{"formula": "HgS₃TeZn₃", "sg": "P3m1, #156", "case": "(11-20) surface plane, 6.0 Å thick", "xc": "DFT (PBEsol)", "surface energy γ [J/m^2]": 0.28}
{"formula": "Ba2LaRuO6", "sg": "P-1", "xc": "WC", "remark": "not the ground state", "max. atomic spin moment ms [Bohr magnetons]": 1.887, "measured": "ordered moment 1.96 μB (powder, for Ru, neutron diffraction)"}
{"formula": "fcc Ir", "sg": "Fm-3m", "case": "(311) surface, 10.4 Å film", "xc": "HSE06 hybrid DFT", "near-Fermi-level density of states (DOS, window half-width ≈ 0.2 eV) [states/eV per atom]": 0.806}
{"formula": "Ge₂Li₄N₆Sr₃", "sg": "C2/m, #12", "case": "neutral Ge-site vacancy, 45 atoms/cell", "xc": "DFT-LDA", "remark": "doubtful: the moment doesn't fit the electron count, so bands are partly filled on this k-mesh", "net μ_spin per cell [Bohr magnetons]": 3.852, "max. atomic spin moment ms [Bohr magnetons]": 0.863}
{"formula": "Zr2NiCu", "sg": "P21/m", "case": "(010) surface, 4.1 Å film", "xc": "DFT (PBEsol)", "surface energy γ [J/m^2]": 1.92}
{"formula": "magnesium selenite (MgSeO₃)", "sg": "Pnma, #62", "case": "(1 0 0) surface plane, 8.8 Å thick", "xc": "r2SCAN meta-GGA", "ionisation energy [eV]": 6.89}
{"formula": "CdCu₂S₂Se₂Sn", "sg": "Fmm2, #42", "case": "Te-on-Se substitution, sublattice concentration 1/8", "xc": "PET-OMat-S (machine-learned potential)", "substitutional energy [eV]": 0.47}
{"formula": "Au₃In₄", "sg": "C2/m, #12", "case": "neutral Au-site vacancy (next to 1 Au and 7 In), 28 atoms/cell", "xc": "r2SCAN meta-GGA", "average outward movement of the atoms coordinating the defect site [Å]": -0.139, "maximum displacement of a host atom from its unrelaxed position [Å]": 0.261}
{"formula": "Mg₅OSn₂Sr", "sg": "Cm, #8", "xc": "r2SCAN meta-GGA", "near-Fermi-level density of states (DOS, window half-width ≈ 0.4 eV) [states/eV per atom]": 0.259, "frequency of the highest optical mode at Γ in the computed cell [1/cm]": 329.5, "alloy formation enthalpy from the P-3m1 parent compounds Sr₆Sn₂O and Mg₆Sn₂O [meV atom⁻¹]": 59.96}
{"formula": "AgIn₂SbTe₂", "sg": "I-4m2, #119", "xc": "r2SCAN meta-GGA", "elastic constant C44 [GPa]": 21.21, "Poisson's ratio from the Hill-averaged bulk and shear moduli": 0.330, "longitudinal acoustic velocity (polycrystalline average) [km/s]": 3.332, "vt (polycrystal) [km/s]": 1.680, "Debye temperature ΘD from the average sound velocity [K]": 172.3}
{"formula": "PtCu3", "sg": "Pm-3m", "case": "Sn substituting for Pt, 1 in 8", "xc": "HSE06 hybrid DFT", "remark": "doubtful: it includes the strain energy of another functional's geometry", "substitutional energy [eV]": 0.07}
{"formula": "AlCl₆Co", "case": "nanosheet", "xc": "HSE06 hybrid DFT", "CBM depth below vacuum [eV]": 4.91}
{"formula": "Ga₂Ni₂Sr", "sg": "I4/mmm, #139", "case": "(1 0 1) surface plane, 11.5 Å thick", "xc": "DFT (PBEsol)", "vacuum work function [eV]": 4.18}
{"formula": "AuIn3SnSb", "sg": "Pmm2", "case": "Zn substituting for Sn, 1 in 4", "xc": "DFT (PBEsol)", "substitutional energy [eV]": -0.11}
{"formula": "AgPd₂RhSc₄", "sg": "R-3m, #166", "case": "(10-10) surface plane, 6.7 Å thick", "xc": "HISS", "calculated bandgap energy [eV]": 0.00}
{"formula": "In2GaAl2N5", "sg": "I-4m2", "xc": "HSE06 hybrid DFT", "calculated max. energy gap near EF [eV]": 2.068, "calculated occupied-unoccupied gap [eV]": 2.068}